Simulation summary

Calculations on Rb4VSe4 (P42/nmc) with r2SCAN+rVV10 yield a theoretical lowest direct bandgap of 0.42 eV.
Calculations on tetragonal NH4I (P4/nmm) with r2SCAN + SOC yield a magnitude of the valence-band spin splitting of 0.00 meV, a spin-splitting coefficient α_VB of 0.00 eV Å, a CB spin splitting of 0.00 meV and a spin-splitting parameter α of the conduction band of 0.00 eV Å.
With r2SCAN+rVV10, we obtain for rhombohedral Ca3Y3MgTe8 (R-3m) a ρλ along the worst axis of 53.0 ×10⁻¹⁶ Ω m².
With DFT-r2SCAN, we obtain for LaCu5In7 (Imm2) a real relative permittivity (n² − k²) at 633 nm of -18 and an imaginary part of the dielectric function at 633 nm of 30.
With r2SCAN+rVV10, we obtain for cubic Cs2NaDyCl6 (Fm-3m) (remark: 4f levels left out) a ΔE_hull of 0.0 meV per atom and a density of 3.67 g/cm^3.
With DFT-r2SCAN, we obtain for tetragonal V2CrFe (P4/mmm) an unscreened Drude ħω_p of 4.32 eV, a lowest unscreened intraband plasma energy over electric-field directions of 4.20 eV, a lowest-energy plasmon of 16.15 eV, a solar energy absorption of an opaque layer of 43 %, a luminous transmittance of a 10 nm thick film of 16 % and a hyperbolic window width of 0.00 eV.
Calculations on monoclinic NiWO4 (C2/m) with r2SCAN+U yield an E_f of -1.90 eV per atom. Measurements on NiWO4 (P2/c) find a formation enthalpy of -1130 kJ/mol (298 K, Kubaschewski's thermochemical tables).
Calculations on monoclinic Sr2PaVS6 (P2_1/c) with DFT-r2SCAN yield a V quadrupolar coupling magnitude of 8.11 MHz and a highest zero-field quadrupole resonance frequency of the V nuclei of 1.73 MHz.